DFT results

## KAlO2 in Pbca, +1.6% biaxial strain in the (001) plane, other dimensions held
r²SCAN+rVV10 results
ΔE vs. the undeformed cell: 3.448 meV/atom
half-trace of the in-plane stress tensor (compression negative): 2.355 GPa

## orthorhombic Cu2ZnTiS4 in Pmn21
HSE results
formation enthalpy: -0.88 eV atom⁻¹

## tetragonal Cs2Lu2Bi2S in I4/mmm, +2.4% [100] uniaxial strain, lateral dimensions fixed
HSE results
mean density of states in a window of roughly ±0.2 eV centred on EF: 0.190 states/eV per atom

## monoclinic C6H11I3N2O in P21/c, at a pressure of 2 GPa
GGA-PBEsol results
lowest zone-center optical phonon frequency (negative if imaginary): 15.42 cm⁻¹
average electronic part of the relative permittivity: 4.418
n∞ (orientational average): 2.102

## tetragonal LuGaSn2 in P4/nmm
PET-OMAD-S (machine-learned potential) results
C44: 17.69 GPa
polycrystalline Poisson's ratio ν (Hill average): 0.350
longitudinal sound speed in the polycrystalline material: 3.209 km/s
transverse wave speed cT in a polycrystalline solid: 1.542 km/s
elastic Debye temperature θD: 183.0 K

## monoclinic Pb3MoO6 in C2/m, (001) plane strained biaxially by -2%
GGA-PBEsol results
average electron effective mass: 0.61 mₑ

## monoclinic Hf6CN5 in C2/m, -1.6% uniaxial deformation along [010]
GGA-PBEsol results
mean density of states in a window of roughly ±0.4 eV centred on EF: 0.261 states/eV per atom
ΔE vs. the undeformed cell: 3.786 meV/atom
uniaxial tensile stress (negative in compression): -6.646 GPa

## trigonal CeAg3As2 in P-3m1
WC results
magnetic moment per atom: 0.15 μB/atom

## rhombohedral Al2Ga2BP5 in R3m, R3m ordered phase, 14% dissimilar pairs
r²SCAN results
formation enthalpy: -0.44 eV atom⁻¹

## orthorhombic Pd2FeCo in Imm2
LDA results
lowest zone-center optical phonon frequency (negative if imaginary): -52.25 cm⁻¹

## moganite (SiO2), -3% uniaxial deformation along [100]
r²SCAN results
ΔE vs. the undeformed cell: 3.572 meV/atom
uniaxial tensile stress (negative in compression): -2.679 GPa

## monoclinic SiH3F in P21/c, shear strain of +1.5% between the [001] and [010] directions
HSE06+D3 results
remark: doubtful
mh* (harmonic average over directions): 2.405 mₑ

## monoclinic CoNi2Cu3Al6 in Pm, (001) plane strained biaxially by +3%
HSE results
magnetic moment per atom: 0.09 μB/atom

## Ag5Zn3 in P2/m
GGA-PBEsol results
elastic Debye temperature θD: 246.2 K

## Ti2CoNiSi2 in R3m, +3% biaxial strain in the (0001) plane
r²SCAN results
ΔE vs. the undeformed cell: 16.72 meV/atom
half-trace of the in-plane stress tensor (compression negative): 5.919 GPa

## Hg2ZnSb2 in P3m1
LAK results
mean density of states in a window of roughly ±0.2 eV centred on EF: 0.397 states/eV per atom

## rhombohedral Fe3C in R-3c, uud state
OFR2 results
remark: doubtful
total energy with respect to the ferromagnetically initialised state: 100.7 meV per Fe atom

## orthorhombic Be2HgZnSeTe3 in Pmm2
B1WC results
calculated direct gap Eg,dir: 2.081 eV

## orthorhombic CTe2 in Ibam, at a pressure of 6 GPa
r²SCAN+D3(BJ) results
average volume per atom: 21.4 Å3/atom

## cubic Mn3Pt in Pm-3n
HSE results
remark: not the ground state
average volume per atom: 16.6 Å3/atom
expt.: Mn3Pt (Pm-3m): volume 14.08 Å³/atom (diffraction)

## trigonal Hf3TaSe8 in P-3m1
rev-vdW-DF2 results
formation enthalpy: -1.19 eV atom⁻¹

## RhCo3Ni2Pt6 in I4/mmm
GGA-PBEsol results
magnetic moment per atom: 0.75 μB/atom

## tetragonal GdCr4C4 in I4/m
GGA-PBEsol results
average volume per atom: 10.6 Å3/atom

## cubic Sr6In2O in Fm-3m, +0.5% uniaxial deformation along [111]
MS-B86bl results
mean density of states in a window of roughly ±0.2 eV centred on EF: 1.150 states/eV per atom